barium nickel tantalate (P-3m1) by r2SCAN+rVV10 → lattice constant a 5.736 Å, lattice constant c 7.059 Å; vs measured: a = 5.755, c = 7.075 Å (diffraction)
tetragonal palladium(II) sulfide by OFR2 → lattice constant a 6.438 Å, lattice constant c 6.616 Å; vs measured: a = 6.43, c = 6.63 Å (tetragonal)
AlCTa2 MAX phase (P6_3/mmc) by hybrid DFT (HSE06) → lattice constant a 3.081 Å, lattice constant c 13.857 Å; vs measured: a = 3.075, c = 13.83 Å
zircon (ZrSiO4) by hybrid DFT (HSE06) → lattice constant a 6.617 Å, lattice constant c 5.965 Å; vs measured: a = 6.616 Å (zircon, X-ray diffraction)
C15 NdPt2 by revPBE → lattice constant a 7.845 Å; vs measured: a = 7.694 Å (C15 Cu2Mg type)
CsSnI3 (Pnma) by r2SCANh (remark: it relaxed far from the starting structure) → lattice constant a 8.854 Å, lattice constant b 12.414 Å, lattice constant c 8.573 Å; vs measured: a = 10.35, b = 4.763, c = 17.684 Å (300 K, X-ray diffraction, on the paper's own axes)
AuTeI (P21/c) by BLYP (remark: it relaxed far from the starting structure) → lattice constant a 13.184 Å, lattice constant b 8.203 Å, lattice constant c 7.616 Å, cell angle β 98.45 degrees; vs measured: a = 7.313, b = 7.624, c = 7.255 Å (crystal structure determination, on the paper's own axes)
GdSi (Pnma) by rVV10 → lattice constant a 8.051 Å, lattice constant b 3.879 Å, lattice constant c 5.775 Å; vs measured: a = 7.973, b = 3.858, c = 5.753 Å (diffraction, on the paper's own axes)
alpha-aluminium oxyhydroxide by rev-vdW-DF2 → lattice constant a 9.468 Å, lattice constant b 2.860 Å, lattice constant c 4.403 Å; vs measured: a = 9.421, b = 2.845, c = 4.401 Å (diffraction, on the paper's own axes)
Ag2I3O11V (Pbca) by DFT (LDA) → lattice constant a 6.935 Å, lattice constant b 33.260 Å, lattice constant c 7.634 Å
NaO10Te4Y (P4_2/nbc) by r2SCAN+rVV10 → lattice constant a 8.914 Å, lattice constant c 13.354 Å; vs measured: a = 8.934, c = 13.485 Å (298 K, diffraction)
PbSiO3 (P2/c) by MS2 → lattice constant a 11.198 Å, lattice constant b 7.034 Å, lattice constant c 12.971 Å, cell angle β 119.59 degrees; vs measured: a = 11.195, b = 7.037 Å (single crystal, single-crystal X-ray diffraction, on the paper's own axes)
calcium tantalum oxynitride (Pmc2_1) by DFT (PBEsol) → lattice constant a 7.761 Å, lattice constant b 5.532 Å, lattice constant c 5.648 Å
dithallium tritelluride (Cc) by DFT (PBE) → lattice constant a 12.141 Å, lattice constant b 6.887 Å, lattice constant c 10.405 Å, cell angle β 120.99 degrees
Ga4GePb4S12 (P-42_1c) by MS2 → lattice constant a 12.761 Å, lattice constant c 6.156 Å; vs measured: a = 12.673, c = 6.128 Å (tetragonal)
MAX-phase AlNTi2 by AM05 → lattice constant a 2.959 Å, lattice constant c 13.548 Å; vs measured: a = 2.989, c = 13.615 Å (powder, XRD)
thallium niobium sulfide (Tl4Nb2S11) (P-1) by DFT (r2SCAN) → lattice constant a 7.961 Å, lattice constant b 9.014 Å, lattice constant c 13.327 Å, cell angle α 72.20 degrees, cell angle β 89.06 degrees
intermetallic LuNi (Pnma) by rVV10 → lattice constant a 6.902 Å, lattice constant b 4.105 Å, lattice constant c 5.350 Å
layered perovskite distrontium ruthenate by r2SCAN+rVV10 → lattice constant a 3.874 Å, lattice constant c 12.652 Å; vs measured: a = 3.86, c = 12.729 Å (100 K, diffraction)
intermetallic HfAu3 (Pmmn) by revTPSS → lattice constant a 4.777 Å, lattice constant b 5.988 Å, lattice constant c 4.899 Å
silver palladium oxide (Ag2PdO2) (Immm) by RPBE → lattice constant a 3.089 Å, lattice constant b 4.586 Å, lattice constant c 10.730 Å; vs measured: a = 3.008 Å (X-ray powder diffraction, on the paper's own axes)
cesium dysprosium cadmium selenide (CsDyCdSe3) (Cmcm) by B3LYP → lattice constant a 4.356 Å, lattice constant b 16.630 Å, lattice constant c 11.379 Å; vs measured: a = 4.242, b = 15.827, c = 11.083 Å (153 K, diffraction, on the paper's own axes)
zirconium tin sulfide (ZrSnS3) (Pnma) by rev-vdW-DF2 → lattice constant a 9.251 Å, lattice constant b 3.730 Å, lattice constant c 13.782 Å; vs measured: a = 9.188, b = 3.717, c = 13.839 Å (diffraction, on the paper's own axes)
KI (Fm-3m) by revTPSS → lattice constant a 7.163 Å; vs measured: a = 7.066 Å (fcc, 298 K)
Cu2SnS3 (Cc) by SCAN → lattice constant a 6.628 Å, lattice constant b 11.483 Å, lattice constant c 6.649 Å, cell angle β 109.61 degrees; vs measured: a = 6.653, b = 11.537, c = 6.665 Å (single crystal, single-crystal X-ray diffraction, on the paper's own axes)
forsterite (magnesium orthosilicate) by PBE0 → lattice constant a 10.201 Å, lattice constant b 5.977 Å, lattice constant c 4.750 Å; vs measured: a = 10.208, b = 5.985, c = 4.753 Å (295 K, diffraction, on the paper's own axes)
Nowotny–Juza lithium zinc nitride by vdW-DF3-opt2 → lattice constant a 4.881 Å; vs measured: a = 4.877 Å (fluorite type)
RbBiGeS4 (P21/c) by PBE0 → lattice constant a 6.700 Å, lattice constant b 7.000 Å, lattice constant c 18.227 Å, cell angle β 107.85 degrees
AlB2-type zirconium diboride by optB86b-vdW → lattice constant a 3.166 Å, lattice constant c 3.538 Å; vs measured: a = 3.169, c = 3.531 Å (C32 (AlB2 type))
L12 trinickel silicide by B3LYP → lattice constant a 3.511 Å; vs measured: a = 3.504 Å
barium hexaferrite (BaFe12O19) by revPBE → lattice constant a 5.929 Å, lattice constant c 23.522 Å; vs measured: a = 5.9, c = 23.2 Å (magnetoplumbite, M, 298 K)
Cs2W3O9(TeO3) (P63) by revPBE → lattice constant a 7.452 Å, lattice constant c 13.513 Å; vs measured: a = 7.328, c = 12.408 Å (296 K, diffraction)